First-principles data

[mBEEF] Fe2Al, (0001) film, about 10 Å thick ({111} on the underlying cubic axes): vacuum work function = 4.00 eV
[r²SCAN+rVV10] Sc7Ge2Te2 in Imm2, (010) surface, 20.6 Å film: vacuum work function = 3.82 eV
[HSE06] Ta3V2Mo3 in Immm, (010) surface, 9.0 Å film: vacuum work function = 4.88 eV
[HISS] Hf2VS4Te2 in C2/m, no. 12, 2D form, 2 layers (remark: doubtful: this k-mesh is coarse for a metal): vacuum work function = 6.17 eV
[HISS] Ba2SrZn2Ga2 in R-3m, (11-20) surface, 11.2 Å film: vacuum work function = 2.75 eV
[r²SCAN] RuPt2 in I4/mmm, no. 139, (001) facet, 5.8 Å film: vacuum work function = 5.46 eV
[r²SCAN+SOC] CaIr2B2 in Fddd, no. 70, (010) facet, 6.9 Å film: vacuum work function = 4.40 eV
[BEEF-vdW] LaCo2Ga5 in Immm, no. 71, (100) facet, 9.9 Å film: vacuum work function = 4.39 eV
[PBEsol] HfNi2Si2 in I4/mmm, no. 139, (100) facet, 3.7 Å film: vacuum work function = 4.48 eV
[BLYP] MgLaCu2Ga2 in P-3m1, no. 164, (10-10) facet, 11.0 Å film: vacuum work function = 3.62 eV
[r²SCAN+SOC] Nb in Fd-3m, no. 227, (111) facet, 15.4 Å film: vacuum work function = 4.22 eV; vs experimental value: Nb (Im-3m): work function 4.08 eV ((111) face)
[r²SCAN] SnZnTe2, neutral Sn vacancy in a sheet, 36-atom cell (remark: doubtful): vacuum work function = 5.89 eV
[PBEsol] V3W3Cr2 in Immm, no. 71, (010) facet, 6.4 Å film: vacuum work function = 4.89 eV
[r²SCAN] MnFeGa in I4mm, no. 107, (110) facet, 3.7 Å film (remark: doubtful): vacuum work function = 4.10 eV
[LDA] InSn in Pmmn, (001) surface, 20.1 Å film (remark: doubtful): vacuum work function = 4.32 eV
[PBEsol] La3B2N4, film, in (100) orientation,, about 7 Å thick, with Y for the outermost La: vacuum work function = 3.07 eV
[r²SCAN+D3(BJ)+SOC] Zr4RhGa in I422, (100) surface, 16.6 Å film: vacuum work function = 3.31 eV
[SCAN+rVV10] TaAl in I4_1/amd, no. 141, (101) facet, 10.7 Å film: vacuum work function = 4.40 eV
[optPBE-vdW] TaNb3O8 in Immm, no. 71, (001) facet, 10.5 Å film: vacuum work function = 3.99 eV
[HSE06] SrCaGe in P-62m, no. 189, (10-10) facet, 13.9 Å film (remark: doubtful): vacuum work function = 2.40 eV
[rMS-RPBEl] IrIn2, film, in (110) orientation,, about 9 Å thick: vacuum work function = 4.20 eV
[HISS] Pd3Cu7 in C2/m, no. 12, (100) facet, 19.3 Å film (remark: doubtful): vacuum work function = 4.25 eV
[r²SCAN] YbAu2Si2 in I4/mmm, no. 139, (100) facet, 6.4 Å film: vacuum work function = 4.38 eV
[PBEsol] YPt2Si in Pnma, (100) surface, 7.3 Å film: vacuum work function = 4.91 eV
[r²SCAN] Hf3Nb2C3N2, film, in (110) orientation,, about 9 Å thick (on the ordered crystal's own axes), with Ge for the outermost C: vacuum work function = 4.53 eV
[rev-vdW-DF2] FeB-type HfSi, (001) facet, 5.2 Å film: vacuum work function = 4.38 eV
[HSEsol] CaMgAu2, (10-10) film, about 9 Å thick (on the ordered crystal's own axes), with Cu for the outermost Au: vacuum work function = 3.10 eV
[v2-sregTM] CaMg4Au2 in P42/mnm, (001) surface, 8.9 Å film: vacuum work function = 3.60 eV
[r²SCAN] Hf2MnRh, film, in (110) orientation,, about 9 Å thick, with Cu for the outermost Mn: vacuum work function = 4.08 eV
[PBEsol] Ti2CoAl in R3m, no. 160, (11-20) facet, 5.7 Å film: vacuum work function = 3.56 eV
[r²SCAN] SrY3In2 in Pmc2_1, no. 26, (110) facet, 4.7 Å film: vacuum work function = 3.21 eV
[r²SCAN] Ti2Nb3N5 in C2/m, no. 12, (010) facet, 6.5 Å film: vacuum work function = 2.73 eV